Within HSE06@PBE, triclinic SnSiGeO₆ [P1, no. 1] is found to have a theoretical smallest direct gap of 4.998 eV. Within DFT (PBEsol), triclinic CsSe₃ [P1̄, no. 2] (+0.8% uniaxial strain along [001]) is found to have a theoretical smallest direct gap of 0.813 eV. Within HSE06 hybrid DFT, orthorhombic ZnCdH₄F₈ [F222, no. 22] is found to have a theoretical smallest direct gap of 7.199 eV. tetragonal CuAl₃P₂S₂ [P4̄m2, no. 115] was studied in DFT (PBEsol), where its theoretical smallest direct gap equals 1.220 eV. HfTe2 [P63mc] (+1.6% biaxial strain in the (0001) plane, other dimensions held) was studied in HSE06+D3(BJ), where its theoretical smallest direct gap equals 1.140 eV. rhombohedral C₅N₄ [R3c, no. 161] (+2.25% shear strain between [1-100] and [11-20]) was studied in DD-RSH-CAM, where its theoretical smallest direct gap equals 10.29 eV. trigonal HfSn₂PtS₈ [P3m1, no. 156] (+3.6% biaxial strain in the (0001) plane) was studied in DFT-LDA, where its theoretical smallest direct gap equals 1.117 eV. Within HSE06 hybrid DFT, hexagonal Ca₃P₂ (tricalcium diphosphide) [P6₃/mmc, no. 194] is found to have a theoretical smallest direct gap of 2.381 eV and a median optical transition energy E_med of 5.008 eV. monoclinic S (elemental sulfur) [P2₁/c, no. 14] (at 4 GPa) was studied in AK13, where its theoretical smallest direct gap equals 2.686 eV. Within HSE06+D3(BJ), NaS2TaO7 [Cmcm] is found to have a theoretical smallest direct gap of 3.976 eV and a median optical transition energy E_med of 9.353 eV. Within HSE06 hybrid DFT, In2S3 [R-3c] is found to have a theoretical smallest direct gap of 1.715 eV. In experiments on In2S3 (β, I41/amd), the smallest direct gap is 2.03 eV (300 K, optical). trigonal B₅AlP₅As [P3m1, no. 156] (+1.5% uniaxial strain along [11-20]) was studied in MGGAC, where its theoretical smallest direct gap equals 1.805 eV. W3Se2Te4 [P-6m2] (on the lattice of V3Se2Te4) was studied in HISS, where its theoretical smallest direct gap equals 0.396 eV. Within HSE06 hybrid DFT, trigonal MgCdZn₄Se₆ [P3m1, no. 156] is found to have a theoretical smallest direct gap of 1.988 eV and a hole effective mass (harmonic mean over directions) of 0.453 mₑ. rhombohedral Sc₂In₂AlN₅ [R3m, no. 160] was studied in GW (G0W0 from r2SCAN), where its theoretical smallest direct gap equals 2.679 eV. Within HSE06 hybrid DFT, rhombohedral InSc₃N₄ [R3m, no. 160] is found to have a theoretical smallest direct gap of 2.805 eV. triclinic C₈H₁₂N₄ [P1̄, no. 2] was studied in Hartree-Fock, where its theoretical smallest direct gap equals 13.81 eV. chalcopyrite AgInS2 [I-42d] (+0.75% biaxial strain in the (001) plane) was studied in HSE06 hybrid DFT, where its theoretical smallest direct gap equals 1.545 eV. As measured, unstrained AgInS2 (chalcopyrite, I-42d) has a band gap of 1.9 eV. triclinic C₁₃H₁₇Br₂N₅O₂Pt [P1̄, no. 2] (on the lattice of C13H17Cl2N5O2Pt) was studied in HSE06+D3(BJ), where its theoretical smallest direct gap equals 2.809 eV. Within MVS, thortveitite-type lutetium disilicate is found to have a theoretical smallest direct gap of 5.654 eV. Measurements on it find an optical gap of 7.15 eV (10 K, exciton peak in synchrotron VUV luminescence excitation). tetragonal Al₇AsSb₆ [I4̄m2, no. 119] was studied in CAM-B3LYP (remark: doubtful: the k-mesh, or the interpolation on it, may be too coarse), where its theoretical smallest direct gap equals 5.962 eV. Within GW (G0W0 from r2SCAN), monoclinic C₇Cl₅N [Pc, no. 7] is found to have a theoretical smallest direct gap of 5.453 eV. Within mBJ, monoclinic MgCd₂Te₃ [Cc, no. 9] (-0.5% uniaxial strain along [010]) is found to have a theoretical smallest direct gap of 2.242 eV. cubic Na₃TeF [Pm3̄m, no. 221] (+1.5% biaxial strain in the (001) plane, other dimensions held) was studied in r2SCAN meta-GGA, where its theoretical smallest direct gap equals 3.122 eV.